Compound	Symmetry	Case	Method	Remark	Result	measured
Re$_2$C	P6$_3$/mmc	(20$\bar{2}$1) facet	r2SCAN	-	E$_{vac}$ − E$_F$ 5.06 eV	-
Ag$_2$ZnGeTe$_4$	I$\bar{4}$	-	r2SCAN+rVV10	-	κ$_L$ along the highest-κ direction at 300 K (r2SCAN, BTE) 1.21 W m-1 K-1	-
Pd$_2$GaTe	P2$_1$/c	-	r2SCAN	-	net magnetization 0.00 μB per atom	-
SrPd$_3$Zn$_2$	P6/mmm	(11$\bar{2}$1) facet	r2SCAN	-	E$_{vac}$ − E$_F$ 3.74 eV	-
TlCoTe$_2$	P$\bar{3}$m1	-	r2SCAN+rVV10	-	net magnetization 0.00 μB per atom	-
CsDyO$_2$	P6$_3$/mmc	-	r2SCAN	-	shear modulus of elasticity 45 GPa; elastic modulus (E) 115 GPa	-
V$_3$Zn	Pm$\bar{3}$n	(310) facet	r2SCAN	-	γ$_{surf}$ 2.34 J/m2	-
Sc$_3$Ge$_2$S	Immm	-	r2SCAN	-	net magnetization 0.00 μB per atom	-
Mg$_3$CdS$_4$	Pmn2$_1$	-	r2SCAN+rVV10	without LO-TO splitting	highest-frequency Γ mode without LO–TO splitting 364 1/cm	-
Mg$_2$BiN	R$\bar{3}$m	-	r2SCANh	-	calculated band-gap energy 0.00 eV	-
(0001)-oriented PrAl2Si2 surface	P-3m1	-	r2SCAN+rVV10	-	E$_{vac}$ − E$_F$ 4.37 eV	-
MgC$_4$N$_2$H$_4$Cl$_2$	Cmmm	-	r2SCAN	-	density 1.82 g/cm³; energy relative to the most stable decomposition products 188 meV/atom; cohesion energy 4.63 eV atom⁻¹	-
Bi5CuS8	C2	-	HSE06	-	calculated E$_g$^dir 0.79 eV	-
β-AgGaO$_2$	-	-	strained cells' levels (r2SCAN, without spin-orbit coupling)	-	hole deformation potential Ξ$_h$ 3.1 eV	-
Si$_2$(CN$_2$)N$_2$	Aea2	-	r2SCAN	-	electronic dielectric permittivity ε$_{el}$ (r2SCAN meta-GGA) 3.34	-
CuTaO3	C2/m	-	Boltzmann equation in r2SCAN+U	-	κ$_C$/(κ$_P$ + κ$_C$) at T = 300 K (r2SCAN+U phonon BTE) 10.38 %; κ$_L$,max/κ$_L$,min (r2SCAN+U, 300 K) 2.82; smallest principal value of the r2SCAN+U lattice thermal conductivity tensor at 300 K 1.81 W m-1 K-1; mean phonon Γ/ω (r2SCAN+U, 300 K) 2.9 %; average lattice thermal conductivity at 300 K from the Boltzmann transport equation with r2SCAN+U 3.10 W m-1 K-1	-
Ti$_2$AlGe$_3$	Amm2	-	r2SCAN	-	current spin polarization P (majority minus minority) 0.00 %; lowest plasma frequency ω$_p$ along any direction 2.41 eV; maximum plasma frequency over all directions 4.02 eV; resistivity–mean free path product 24.8 10⁻¹⁶ Ω m²; ρ$_{0λ}$ along the optimal transport axis 16.3 10⁻¹⁶ Ω m²; ρ$_{0λ}$ along the worst transport axis 35.4 10⁻¹⁶ Ω m²	-
Ti$_3$Se$_2$S$_4$	C2/m	-	r2SCAN+D4	-	incompressibility 36 GPa	-
Ti$_3$VC$_4$	Cmmm	-	anisotropic Eliashberg theory in r2SCAN	-	T$_c$ (anisotropic Eliashberg, r2SCAN, any SOC correction included) 3.4 K	-
Hf$_2$Te	C2/m	-	r2SCAN+rVV10	-	density 11.32 g/cm³; energy relative to the most stable decomposition products 10 meV/atom; cohesion energy 5.87 eV atom⁻¹; electronic density of states at the Fermi level N(E$_F$) 0.61 per eV per atom	-
V2AlC MAX phase	P63/mmc	-	r2SCAN	-	minimum eigenvalue of the electron-phonon resistivity tensor ρ$_e$-ph at 300 K 13.79 μΩ cm	-
TbCu4Hg	F-43m	-	r2SCAN	-	enthalpy of formation -0.26 eV atom⁻¹	-
Ni2ZrGe	Pnma	-	r2SCAN	-	enthalpy of formation -0.60 eV atom⁻¹	-
MnFe$_8$	I4/mmm	(001) facet	r2SCAN	-	γ$_{surf}$ 2.31 J/m2	-
AgAl$_3$As$_2$Te$_2$	P$\bar{4}$m2	-	r2SCANh	-	enthalpy of formation -0.54 eV atom⁻¹	-
PrAg3Se3	P-31m	-	HSE06	-	density 6.64 g/cm³; energy relative to the most stable decomposition products -3 meV/atom	-
ZnBe$_2$Te$_3$	Cc	(33$\bar{1}$) facet	r2SCAN	-	γ$_{surf}$ 0.39 J/m2	-
LiCa$_2$Nb$_3$O$_{10}$	P2$_1$/c	-	HSE06	-	density 4.23 g/cm³; energy relative to the most stable decomposition products 26 meV/atom	-
CuCdMn$_2$O$_6$	C2/m	temperature: 300	r2SCAN+U	without scattering by spins	largest principal value of the r2SCAN+U BTE lattice thermal conductivity tensor at 300 K 10.34 W m-1 K-1; directionally averaged isotopically pure lattice thermal conductivity κ$_{lat}$ at 300 K from the Boltzmann transport equation with r²SCAN+U 8.89 W m-1 K-1; BTE-calculated LTC along the a axis at 300 K using r2SCAN+U 10.28 W m-1 K-1; b-axis lattice thermal conductivity κ$_l$ at T = 300 K from Boltzmann transport theory at the r²SCAN+U level 10.07 W m-1 K-1; c-axis lattice thermal conductivity at 300 K from the Boltzmann transport equation with r2SCAN+U 6.87 W m-1 K-1	-
InAsSe	C2/m	temperature: 300, grain: 20	r2SCAN+rVV10	-	lattice thermal conductivity along [001] at 300 K obtained by solving the BTE with r2SCAN force constants 1.12 W m-1 K-1	-
BaCr2(P2O7)2	P-1	-	r2SCAN+U	-	density 3.54 g/cm³; energy relative to the most stable decomposition products -37 meV/atom	-
SrCuSF	P4/nmm	-	HSE06	-	calculated band-gap energy 2.81 eV	band gap 3.1 eV